Calculated properties

[HISS] orthorhombic NbV [Pmm2, #25] (remark: doubtful: it relaxed to a cell whose proportions differ from the given one's by over 8%): average DOS within approximately ±0.2 eV of the Fermi level = 0.946 states/eV per atom
[DFT-PBEsol] EuNiSi3 [I4mm]: mass density = 6.184 g/cc, average nearest-neighbor distance = 2.411 angstrom, cell parameter a = 4.092 angstrom, cell length c = 9.457 angstrom, average first-shell bond length around the Si site = 2.268 angstrom
[DFT-HSE06] hexagonal Fe2BaSi [P63/mmc, #194] (remark: doubtful: the cell isn't fully relaxed): ΔHf = 0.01 eV per atom
[PET-MAD-S 1.6 (machine-learned potential)] rhombohedral ordered PbS0.4Se0.2Te0.4 [R-3m, #166]: ΔHf = -0.61 eV per atom
[optB88-vdW] rhombohedral Zn2AlSbO6 [R3, #146], in the ScZn2SbO6 lattice: average electron effective mass = 0.19 m_0
[optB88-vdW] orthorhombic ordered SnS0.75Te0.25 [Amm2, #38], (100) biaxial strain, ε = -0.8%: calculated energy gap = 0.00 eV
[PBE+U] rhombohedral Mn3BiLi4O8 [R-3m, #166]: net magnetic moment μ = 0.85 Bohr magnetons per atom
[PET-OMat-S (machine-learned potential)] tetragonal ordered RbK0.25Na0.25Li0.5Te [I-42m, #121]: C44 = 3.99 GPa, isotropic Poisson ratio (VRH) = 0.330, polycrystalline longitudinal elastic wave velocity vl = 2.613 km/s, S-wave velocity of the polycrystalline material = 1.317 km/s, Debye characteristic temperature from elastic data = 130.7 K
[DFT (LDA)] cubic NbCoSr2O6 [Fm-3m, #225] (remark: doubtful): direction-averaged hole mass mh (harmonic mean) = 2.752 m_0
[DFT-PBEsol] monoclinic ordered Sn0.5Ge0.5Si2C2 [Cm, #8], (010) biaxial strain, ε = -3.6%: V/N = 12.4 Å³/atom
[DFT-PBEsol] rhombohedral Ga4V8BC3 [R3m, #160]: average DOS within approximately ±0.4 eV of the Fermi level = 0.520 states/eV per atom
[BEEF-vdW] tetragonal Al9NiRu2Cu4 [P4mm, #99]: ΔHf = -0.35 eV per atom
[SOGGA] tetragonal Sn4NiPd [P4/mmm, #123] (remark: without LO-TO splitting): highest-frequency Γ mode without LO–TO splitting = 181 cm⁻¹
[HSE12s+SOC] orthorhombic ordered InP0.2As0.6Sb0.2 [Imm2, #44] (remark: doubtful: the gap is so narrow that the bands may be inverted): direction-averaged hole mass mh (harmonic mean) = 0.050 m_0
[rev-vdW-DF2] orthorhombic hafnium germanate (HfGeO4) [Cmmm, #65], (100) biaxial strain, ε = -3.6%: V/N = 10.6 Å³/atom; vs experiment: unstrained HfGeO4 (I41/a): volume 10.34 Å³/atom (diffraction)
[mBJ] rhodochrosite (manganous carbonate) [R-3c, #167], uniaxial strain ∥ [0001]: +2%: net magnetic moment μ = 0.00 Bohr magnetons per atom
[DFT-r2SCAN] ZrSiSe [P4/nmm] (remark: without LO-TO splitting): highest-frequency Γ mode without LO–TO splitting = 344 cm⁻¹
[DFT-PBEsol] Nb2Co8NiTi [P3m1]: ΔHf = -0.20 eV per atom
[DFT-PBEsol] MnTiVO4 [Cm], +1.6% biaxial strain in the (010) plane, other dimensions held: average nearest-neighbor distance = 1.998 angstrom, shortest O nearest-neighbour distance = 1.970 angstrom, longest center-to-vertex distance in the O coordination polyhedron = 2.146 angstrom
[DFT-HSE06] trigonal ordered Pb2CdSe2.5Te0.5 [P-3m1, #164]: average electron effective mass = 0.17 m_0
[DFT-r2SCAN] tetragonal NiFe7 [I4/mmm, #139]: V/N = 11.6 Å³/atom
[PET-OMat-S (machine-learned potential)] cubic ordered YAs0.75P0.25 [Pm-3m, #221]: polycrystalline longitudinal elastic wave velocity vl = 5.227 km/s, S-wave velocity of the polycrystalline material = 3.105 km/s, Debye characteristic temperature from elastic data = 353.6 K
[DFT-r2SCAN] tetragonal Bi5Co5V4 [I-4, #82], in the V4Co5Sb5 lattice: calculated energy gap = 0.85 eV
[PET-OMat-S (machine-learned potential)] cubic Pt7Ge [Fm-3m, #225]: K0 = 219 GPa